DFT results

YVO4 in I41/amd was studied in r2SCANh (remark: without LO-TO splitting), where its maximum zone-center phonon frequency (no LO-TO splitting) equals 934 cm⁻¹. In the lab, YVO4 (I41/amd) shows a highest zone-centre phonon of 891.1 cm⁻¹ (Raman). monoclinic potassium ytterbium tungstate was studied in LDA (remark: without LO-TO splitting), where its maximum zone-center phonon frequency (no LO-TO splitting) equals 927 cm⁻¹. cubic cadmium telluride was studied in PBE+D3 (remark: without LO-TO splitting), where its maximum zone-center phonon frequency (no LO-TO splitting) equals 141 cm⁻¹. In experiments on it, the highest zone-centre phonon is 141 cm⁻¹ (Raman scattering). layered perovskite strontium orthotitanate was studied in PET-OMat, harmonic, on a structure that the potential relaxed and DFT didn't (remark: without LO-TO splitting), where its maximum zone-center phonon frequency (no LO-TO splitting) equals 536 cm⁻¹. Experimentally, it has a highest zone-centre phonon of 578 cm⁻¹ (powder, Raman). Within rVV10, wolframite-type magnesium tungstate (remark: without LO-TO splitting) is found to have a maximum zone-center phonon frequency (no LO-TO splitting) of 878 cm⁻¹. Experiment gives MgWO4 (P2/c) a highest zone-centre phonon of 916.8 cm⁻¹ (wolframite, 298 K, highest Raman-active mode, Ag; infrared modes not listed, Raman spectroscopy). Within PBEsol, harmonic, on the crystal relaxed again in that, delafossite CuGaO2 in R-3m (remark: without LO-TO splitting) is found to have a maximum zone-center phonon frequency (no LO-TO splitting) of 705 cm⁻¹. In experiments on it, the highest zone-centre phonon is 729 cm⁻¹ (rhombohedral delafossite, Raman spectroscopy). Within PBE, cassiterite (tin dioxide) (remark: without LO-TO splitting) is found to have a maximum zone-center phonon frequency (no LO-TO splitting) of 706 cm⁻¹. When it is measured, the highest zone-centre phonon is 776 cm⁻¹ (rutile, single crystal, B2g, Raman). zincblende copper(I) chloride in F-43m, no. 216 was studied in r2SCANh (remark: without LO-TO splitting), where its maximum zone-center phonon frequency (no LO-TO splitting) equals 158 cm⁻¹. Measurements on it find a highest zone-centre phonon of 166 cm⁻¹ (4.2 K, inelastic neutron scattering). fluorite-type strontium chloride was studied in r2SCANh (remark: without LO-TO splitting), where its maximum zone-center phonon frequency (no LO-TO splitting) equals 183 cm⁻¹. Within r2SCAN+rVV10, harmonic, chalcopyrite silver gallium telluride (remark: without LO-TO splitting) is found to have a maximum zone-center phonon frequency (no LO-TO splitting) of 205 cm⁻¹. Within revPBE, potassium triniobate in Cmcm, no. 63 (remark: without LO-TO splitting) is found to have a maximum zone-center phonon frequency (no LO-TO splitting) of 949 cm⁻¹. Within r2SCAN+U, bismuth manganite in C2/c, no. 15 (remark: without LO-TO splitting) is found to have a maximum zone-center phonon frequency (no LO-TO splitting) of 588 cm⁻¹. In the lab, it shows a highest zone-centre phonon of 628 cm⁻¹ (monoclinic distorted perovskite, single crystal, 10 K, infrared reflectivity). Within r2SCAN, pyrophanite (manganese titanate) (remark: without LO-TO splitting) is found to have a maximum zone-center phonon frequency (no LO-TO splitting) of 667 cm⁻¹. Experimentally, it has a highest zone-centre phonon of 684 cm⁻¹ (ilmenite, ceramic, 300 K, Raman spectroscopy). Within vdW-DF3-opt2, Li2ZrF6 in P-31m (remark: without LO-TO splitting) is found to have a maximum zone-center phonon frequency (no LO-TO splitting) of 569 cm⁻¹. AlB2-type magnesium diboride was studied in r2SCANh (remark: without LO-TO splitting), where its maximum zone-center phonon frequency (no LO-TO splitting) equals 729 cm⁻¹. Within r2SCAN+D4, wurtzite beryllium oxide (remark: without LO-TO splitting) is found to have a maximum zone-center phonon frequency (no LO-TO splitting) of 905 cm⁻¹. In the lab, BeO (P63mc) shows a highest zone-centre phonon of 1097 cm⁻¹ (bromellite, Raman). NaCl-type ytterbium monosulfide was studied in revPBE (remark: without LO-TO splitting), where its maximum zone-center phonon frequency (no LO-TO splitting) equals 200 cm⁻¹. Measurements on it find a zone-centre TO phonon of 199 cm⁻¹ (IR). magnetite (iron(II,III) oxide) was studied in BEEF-vdW (remark: without LO-TO splitting), where its maximum zone-center phonon frequency (no LO-TO splitting) equals 594 cm⁻¹. As measured, it has a highest zone-centre phonon of 670 cm⁻¹ (cubic spinel (above Verwey transition), single crystal, 150 K, polarized Raman scattering). lithium metagermanate in Cmc21, no. 36 was studied in BEEF-vdW (remark: without LO-TO splitting), where its maximum zone-center phonon frequency (no LO-TO splitting) equals 761 cm⁻¹. Within RPBE, ordered chalcopyrite zinc tin phosphide (remark: without LO-TO splitting) is found to have a maximum zone-center phonon frequency (no LO-TO splitting) of 329 cm⁻¹. Within r2SCANh, zero-dimensional perovskite tetracesium lead hexabromide (remark: without LO-TO splitting) is found to have a maximum zone-center phonon frequency (no LO-TO splitting) of 123 cm⁻¹. Measurements on Cs4PbBr6 (R-3c) find a highest zone-centre phonon of 126 cm⁻¹ (film, Raman spectroscopy). Within r2SCANh, orthorhombic palladium diselenide in Pbca, no. 61 (remark: without LO-TO splitting) is found to have a maximum zone-center phonon frequency (no LO-TO splitting) of 278 cm⁻¹. Measurements on it find a highest zone-centre phonon of 271.5 cm⁻¹ (orthorhombic puckered pentagonal layered, 300 K, Raman). 1T-titanium diselenide in P-3m1, no. 164 was studied in revTPSS (remark: without LO-TO splitting), where its maximum zone-center phonon frequency (no LO-TO splitting) equals 301 cm⁻¹. indium antimonide-I was studied in AM05 (remark: without LO-TO splitting), where its maximum zone-center phonon frequency (no LO-TO splitting) equals 171 cm⁻¹. Measurements on InSb (F-43m) find a highest zone-centre phonon of 179.6 cm⁻¹ (zincblende, 300 K, polarized micro-Raman).